Simulation summary

crystal  symmetry  method  remark  result  experiment
rhombohedral Y2AlCr2F15 (yttrium aluminum chromium fluoride)  R-3c  r²SCAN  -  largest local moment 2.38 Bohr magnetons; μ_0M_s 0.00 T; magnetic energy difference ΔE = E_other − EFM (lowest-energy other order) -12 meV per magnetic atom  -
monoclinic Fe3InTe3 (iron indium telluride)  P2_1/m  r²SCAN  the magnetic order is undecided  largest local moment 2.98 Bohr magnetons; μ_0M_s 0.65 T; absolute spin polarisation at the Fermi level 6 %; magnetic energy difference ΔE = E_other − EFM (lowest-energy other order) 1 meV per magnetic atom  -
GdHg8Zn7PSe8S7  R3m  r2SCAN+rVV10  the magnetic order is undecided  largest local moment 6.99 Bohr magnetons; μ_0M_s 0.10 T; magnetic energy difference ΔE = E_other − EFM (lowest-energy other order) -1 meV per magnetic atom  -
hexagonal Hf-Ni compound HfNi5  P6/mmm  r²SCAN  -  largest local moment 0.44 Bohr magnetons; μ_0M_s 0.25 T; absolute spin polarisation at the Fermi level 52 %; magnetic energy difference ΔE = E_other − EFM (lowest-energy other order) 15.9 meV per magnetic atom  -
monoclinic Ga3Co4Ni4LiO16  C2  r²SCAN  the magnetic order is undecided  largest local moment 1.56 Bohr magnetons; μ_0M_s 0.26 T; magnetic energy difference ΔE = E_other − EFM (lowest-energy other order) -1.3 meV per magnetic atom  -
monoclinic Fe-Pt compound Fe2Pt  P2/m  r²SCAN  -  largest local moment 3.23 Bohr magnetons; μ_0M_s 1.89 T; absolute spin polarisation at the Fermi level 63 %; magnetic energy difference ΔE = E_other − EFM (lowest-energy other order) 32 meV per magnetic atom  -
CdV2O5  Cmcm  r²SCAN  -  largest local moment 0.70 Bohr magnetons; μ_0M_s 0.00 T; magnetic energy difference ΔE = E_other − EFM (lowest-energy other order) -5 meV per magnetic atom  -
LaCo4Ga  Cmmm  r²SCAN  -  largest local moment 1.86 Bohr magnetons; μ_0M_s 0.00 T; absolute spin polarisation at the Fermi level 0.00 %; magnetic energy difference ΔE = E_other − EFM (lowest-energy other order) -25 meV per magnetic atom  LaCo4Ga (alloy, P6/mmm): ordered moment = 0.6 μB (for Co, 293 K, neutron powder diffraction)
tetragonal FeGaAlSe4 (iron gallium aluminum selenide)  I-4  r²SCAN  -  largest local moment 3.36 Bohr magnetons; μ_0M_s 0.00 T; magnetic energy difference ΔE = E_other − EFM (lowest-energy other order) -2 meV per magnetic atom  -
triclinic MoSc22LuSe24S24  P1  r²SCAN  -  largest local moment 1.88 Bohr magnetons; μ_0M_s 0.00 T; magnetic energy difference ΔE = E_other − EFM (lowest-energy other order) -2 meV per magnetic atom  -
tetragonal Mn2FeRh4Sb (manganese iron rhodium antimonide)  I4_1/amd  r²SCAN  -  largest local moment 3.99 Bohr magnetons; μ_0M_s 1.48 T; absolute spin polarisation at the Fermi level 23 %; magnetic energy difference ΔE = E_other − EFM (lowest-energy other order) 29 meV per magnetic atom  -
tetragonal Pd7IrS8 (palladium iridium sulfide)  P-4  r²SCAN  -  largest local moment 0.46 Bohr magnetons; μ_0M_s 0.00 T; magnetic energy difference ΔE = E_other − EFM (lowest-energy other order) -38 meV per magnetic atom  -